In experiments on GeSe2 (P21/c), the formation enthalpy is -102 kJ/mol (by combustion calorimetry in fluorine). According to PBE+D3, GeSe2 (P42/nmc) has a formation energy of -0.21 eV atom⁻¹.
At the HSE06@PBE level, GeSiN2O (Cm) (-1% uniaxial strain along [100]) shows a computed energy band gap of 4.95 eV.